First-principles data

rigid-ion Morse (force field) run on h-magnesium oxide, pressure: 4 GPa finished: mean atomic volume = 11 Å³ per atom [measured: MgO (Fm-3m) at ambient pressure: volume = 9.34 Å³/atom (diffraction)]
LDA run on CsCl-type MnHg (space group Pm-3m) finished: mean atomic volume = 16 Å³ per atom [measured: volume = 18.21 Å³/atom (diffraction)]
PET-OMat-S (machine-learned potential) run on AgInSSe (space group #9) finished: mean atomic volume = 27 Å³ per atom
GFN1-xTB (tight binding) run on ordered In₀.₇₅Ga₀.₁₂₅Al₀.₁₂₅N (space group #156), +3% isotropic strain within the (0001) plane finished: mean atomic volume = 17 Å³ per atom
PBE run on ScInAlN₃ (space group #164) finished: mean atomic volume = 11 Å³ per atom
r²SCAN+rVV10 run on LaPbAlNbO₆ (space group #131) finished: mean atomic volume = 12 Å³ per atom
LDA run on zirconium diselenide (space group #164) finished: mean atomic volume = 23 Å³ per atom
PBEsol run on zinc metaphosphate (space group #9), uniaxial strain ε = -1% along [100] finished: mean atomic volume = 13 Å³ per atom [measured: unstrained ZnP2O6 (Cc): volume = 13.17 Å³/atom (293 K, diffraction)]
PET-OMat-S (machine-learned potential) run on HgTe (space group P63mc) finished: mean atomic volume = 37 Å³ per atom [measured: HgTe (F-43m): volume = 33.50 Å³/atom (diffraction)]
PBEsol run on CuNiSeTe (space group #160), pressure: 12 GPa finished: mean atomic volume = 16 Å³ per atom
PET-OMat-S (machine-learned potential) run on mohite (dicopper tin trisulfide), +1% isotropic strain within the (001) plane finished: mean atomic volume = 21 Å³ per atom [measured: unstrained Cu2SnS3 (Cc): volume = 20.11 Å³/atom (diffraction)]
PBE run on Ti₄CN₃ (space group #12), +2% isotropic strain within the (010) plane finished: mean atomic volume = 10 Å³ per atom
optB88-vdW run on ordered Ga₀.₅Al₀.₅N (space group #156) finished: mean atomic volume = 11 Å³ per atom
PBE+D3(BJ) run on 1T-titanium diselenide finished: mean atomic volume = 20 Å³ per atom [measured: volume = 21.60 Å³/atom (diffraction)]
r²SCAN run on K₃ScCl₆ (space group #225) finished: mean atomic volume = 31 Å³ per atom
PBE run on L12 ZrIr₃ (space group #221), -0.5% isotropic strain within the (001) plane finished: mean atomic volume = 16 Å³ per atom [measured: unstrained ZrIr3 (Pm-3m): volume = 15.29 Å³/atom (diffraction)]